Simulation summary

TaRh in P21/m by WC → density of states within about 0.4 eV of the Fermi level 0.741 states/eV per atom
spinel CdIn2O4 in Fd-3m, +1% biaxial strain in the (110) plane by vdW-DF-cx → energy relative to the unstrained cell 1.775 meV/atom, mean in-plane stress, positive in tension 1.975 GPa
TaIr2Ga in P4/mmm, #123 by PET-OMat-S (machine-learned potential) → lowest optical phonon at the zone centre (negative if imaginary) 82.13 cm⁻¹
TiPtHg in P4/nmm, #129 by SG4 → volume 17.3 Å³ per atom
Ni4AgSb in C2/m by PBEsol → energy of formation 0.03 eV per atom
nickel monosilicide in Pmmn, #59 by rev-vdW-DF2 (remark: without LO-TO splitting) → top optical phonon 405 cm⁻¹ [lab value: NiSi (Pnma): highest zone-centre phonon = 398 cm⁻¹ (film, Raman scattering at room temperature)]
WPt2Ni in I-4m2, #119 by HSE06 → lowest optical phonon at the zone centre (negative if imaginary) 127.7 cm⁻¹
CdHg2MgSSe3 in Pm by PET-OMat-S (machine-learned potential) → shear modulus (Hill average) 15.09 GPa, Young's modulus (Hill average) 40.71 GPa, highest zone-centre vibration of the computed cell 303.0 cm⁻¹, energy of mixing from Cd3MgSSe3 and Hg3MgSSe3 in the Pm structure 5.207 meV/atom, Poisson's ratio (Hill average) 0.349, longitudinal speed of sound in a polycrystal 3.328 km/s
Al4AsS3 in I4/mmm, #139 by PET-OMAD-S (machine-learned potential) → bulk modulus 81 GPa
ZrTaSi in I4/mmm, #139 by PBEsol → calculated band gap 0.00 eV
ZrIr2Ga in I4/mmm, #139 by HSE06 → volume 15.7 Å³ per atom
1T-tantalum disulphide by SCAN+rVV10 → density of states within about 0.2 eV of the Fermi level 0.487 states/eV per atom, mean Fermi velocity 5.479 10⁵ m/s
Ta4NbMo2 in Cmmm, #65 by HSE06 → calculated band gap 0.00 eV
Ti6O in P-31m by CHGNet 0.3.0 (machine-learned potential) → volume 15.5 Å³ per atom [lab value: volume = 15.43 Å³/atom (diffraction)]
CsTaOBrF3 in P1, #1 by PBEsol → calculated band gap 3.00 eV
VTiSi in I4/mmm by MACE-MPA-0 (machine-learned potential) → volume 14.5 Å³ per atom